Computed values

r²SCAN gives pyrochlore Y2Ge2O7 [Fd-3m] (+1.2% uniaxial strain along [111]) a cell volume per atom of 11.2 Å3/atom. Measurements on unstrained Y2Ge2O7 (P43212) find a volume of 13.01 Å³/atom (295 K, diffraction). PBE predicts that In2GaAlN4 [Pc] (biaxial ε∥ = +1.6%, (001) plane) has a cell volume per atom of 13.9 Å3/atom. PBEsol gives MgZnO2 [P4/mmm] (-1.5% biaxial strain in the (001) plane) (remark: without LO-TO splitting) a highest optical phonon frequency at Γ of 478 1/cm. PBE predicts that AuCuSn2 [C2/m] has a cell volume per atom of 21.6 Å3/atom. PBE0@PBE gives CsLiSnN2 [P-4m2] (biaxial ε∥ = +0.5%, (001) plane) a theoretical minimum direct energy gap of 2.463 eV. RPBE gives Si3GeSn2 [Imm2] (biaxial ε∥ = +2%, (001) plane) (remark: doubtful) a density of states within about 0.2 eV of the Fermi energy of 0.052 states/eV per atom. LDA gives ZrTa2C3 [C2/c] a cell volume per atom of 11.3 Å3/atom. r2SCAN+rVV10 predicts that Cs3YbF6 [Fm-3m] has a cell volume per atom of 23.4 Å3/atom. PBE gives Tm4Ni2InGe4 [C2/m] a cell volume per atom of 19.4 Å3/atom. In the lab, Tm4Ni2InGe4 (C2/m) shows a volume of 19.06 Å³/atom (293 K, diffraction). RPBE predicts that RbLiIBr [R3m] has an electron effective mass of 0.37 m0. MACE-MPA-0 (machine-learned potential) gives Zr2FeBiTe2 [P-4m2] (-3% biaxial strain in the (001) plane) a cell volume per atom of 22.4 Å3/atom. r²SCAN predicts that CaAu2O4 [I41/a] (keeping the SrAu2O4 lattice) (remark: doubtful) has a harmonic mean of the directional hole effective masses of 2.259 m0. MS2 predicts that MnCoPd3Ni3 [P-4m2] (under uniaxial strain of +2% in the [001] direction) has a density of states within about 0.2 eV of the Fermi energy of 0.525 states/eV per atom, a spin polarization near the Fermi level of -42.80 % and a maximum local spin moment of 3.925 μB. SevenNet-l3i5 (machine-learned potential) gives TaAlN2 [P-3m1] a shear modulus (VRH average) of 169.5 GPa, a Hill Young's modulus EH of 424.2 GPa, a c11 of 583.5 GPa, a c12 of 191.4 GPa, a c13 of 71.27 GPa and a c33 of 724.3 GPa. PBE gives GeSi3 [P3m1] (biaxial ε∥ = -2.4%, (0001) plane) a cell volume per atom of 20.3 Å3/atom. MACE-MPA-0 (machine-learned potential) predicts that a sheet of SnGeSe2 (-1% uniaxial strain along a shortest lattice vector) has a lowest zone-center optical phonon frequency (negative if imaginary) of 55.64 1/cm. WC gives Ba4CaO5 [I4/mmm] a cell volume per atom of 19.5 Å3/atom. PET-MAD-S 1.6 (machine-learned potential) predicts that Y4Ti3SnO14 [R-3m] has a cell volume per atom of 12.0 Å3/atom. PBEsol gives InLi3Se2 [Cmme] (pressure: 0.5 GPa) a crystallographic density Dx of 3.385 g/cc, a mean NN distance of 2.572 Å, a min. Li–1NN distance of 2.570 Å, a maximum first-shell Li–neighbour separation r_max of 2.718 Å and a relative change in volume ΔV/V0 of -18.37 %. RPBE gives vacancy-ordered double perovskite Cs2PbCl6 (under uniaxial strain of +1.5% in the [111] direction) (remark: doubtful) a harmonic mean of the directional hole effective masses of 2.246 m0. PBE predicts that Al3PAsSb [P3m1] has a polycrystalline shear wave velocity of 3.267 km/s and a Debye temperature (elastic) of 371.1 K. PBEsol predicts that Ba2FeMoSe6 [I4/m] (pressure: 6 GPa) (remark: doubtful) has a lattice parameter a of 6.346 Å, a cell parameter along the c axis of 11.13 Å, a crystallographic density Dx of 6.667 g/cc, a mean NN distance of 2.558 Å, a min. Se–1NN distance of 2.307 Å and a maximum first-shell Se–neighbour separation r_max of 2.654 Å. rev-vdW-DF2 predicts that Ga3B3N4Sb2 [P3m1] has a density of states within about 0.4 eV of the Fermi energy of 0.193 states/eV per atom. PBEsol gives Ta2TiVC4 [P2/m] a cell volume per atom of 10.2 Å3/atom. PBE predicts that NbTi3O8 [C2/m] has a cell volume per atom of 11.0 Å3/atom. PBE gives Ga2PAs [P-4m2] (biaxial ε∥ = +1%, (100) plane) a cell volume per atom of 22.9 Å3/atom. LDA predicts that InGaAsSb [R3m] has a cell volume per atom of 27.8 Å3/atom. r²SCAN predicts that GaSb has a cell volume per atom of 28.8 Å3/atom. MACE-MPA-0 (machine-learned potential) gives ScAlBN3 [P3m1] a c11 of 163.7 GPa, a c12 of 255.9 GPa, a c13 of 116.4 GPa, a c33 of 403.7 GPa and a c44 of -422.0 GPa. PBE gives BiAlO3 [R-3c] a harmonic mean of the directional hole effective masses of 1.052 m0. LDA gives TiAl3 [C2/m] a cell volume per atom of 15.7 Å3/atom. HSEsol gives GaN a theoretical minimum direct energy gap of 3.196 eV. Experiment gives it a band gap of 3.4 eV (2H).